HfSiC2 (P63mc, hexagonal); PET-OMat-S (machine-learned potential); min. optical phonon freq. at Γ (imag. as negative): 35.05 cm-1
NbHf3O8 (C222); DFT (PBEsol); formation energy per atom: -3.3 eV atom⁻¹
ordered CoGe0.25Si0.75 (P21, monoclinic), +1.2% uniaxial strain along [010]; r²SCAN+rVV10; near-Fermi-level density of states (DOS, window half-width ≈ 0.4 eV): 0.506 states/eV per atom
ordered Ge0.5Sn2.5N4 (Pm, monoclinic); SevenNet-0 (machine-learned potential); polycrystalline shear modulus in the Voigt-Reuss-Hill approximation: 35.17 GPa; VRH-averaged elastic modulus E: 94.54 GPa; ν (Hill average): 0.344; empirically estimated Vickers hardness: 5.310 GPa; longitudinal sound speed in the polycrystalline material: 5.155 km/s; isotropic aggregate V_S: 2.514 km/s
YTaO4 (Pmn21); DFT-LDA (remark: doubtful); directionally averaged hole effective mass (harmonic mean): 4.591 m_0
VAl (P4/mmm), on the lattice of TiAl; DFT (PBE) (remark: without LO-TO splitting); highest phonon wavenumber at q = 0 (without LO–TO splitting): 271 cm-1
K3MoBr6 (Fm-3m, cubic), on the lattice of K3MoCl6; DFT (PBEsol); average nearest-neighbor distance: 2.775 Å; average distance from the Br site to the atoms in its nearest-neighbour shell: 2.495 Å
PtNiTe2 (P-3m1, trigonal), +1.5% uniaxial strain along [1-100], other dimensions held; DFT (PBE); average nearest-neighbor distance: 2.718 Å; shortest Te–neighbor distance in the first coordination shell: 2.726 Å; longest Te bond length in the first coordination shell: 2.834 Å
FeB-type titanium monosilicide, +1.2% biaxial strain in the (001) plane; PET-OMat-S (machine-learned potential); strain energy per atom: 4.046 meV/atom; avg. in-plane stress (+ = tension): 3.541 GPa
lanthanum aluminate (LaAlO3) (I4/mcm, tetragonal); SevenNet-l3i5 (machine-learned potential); V/N: 11 Å³ per atom; vs observed: LaAlO3 (Pm-3m): volume 11.11 Å³/atom (diffraction)
Fe2CoNi (P2/m, monoclinic), +1% uniaxial strain along [010]; DFT (PBEsol); near-Fermi-level density of states (DOS, window half-width ≈ 0.2 eV): 0.974 states/eV per atom; Fermi velocity averaged over the Fermi surface: 2.682 10⁵ m/s; spin polarization near E_F: -61.18 %; maximum local spin moment: 2.516 Bohr magnetons; strain energy per atom: 0.356 meV/atom; uniaxial stress σ (positive in tension): 1.301 GPa
rock-salt zirconium nitride (Fm-3m, cubic), +3% biaxial strain in the (110) plane; DFT (r2SCAN) (remark: without LO-TO splitting); highest phonon wavenumber at q = 0 (without LO–TO splitting): 474 cm-1
Pt2MnSe3 (P-3m1, trigonal); DFT-LDA; formation energy per atom: -0.1 eV atom⁻¹
Ir3AgCu4Al8 (Cm, monoclinic), +0.5% biaxial strain in the (100) plane; DFT (PBE); lattice parameter a: 17.28 Å; lattice constant b: 4.238 Å; c-axis lattice parameter: 7.315 Å; density ρ: 7.850 g/cm^3; average nearest-neighbor distance: 2.508 Å; shortest Al–neighbor distance in the first coordination shell: 2.444 Å
In2AlP3 (P3m1, trigonal); RPBE; calculated minimum direct band gap: 1.341 eV
ordered Sn0.25Ge0.75S (C2/m, monoclinic), -2% biaxial strain in the (001) plane; DFT (r2SCAN); longest Ge bond length in the first coordination shell: 3.079 Å; strain perpendicular to the (001) plane: 1.281 %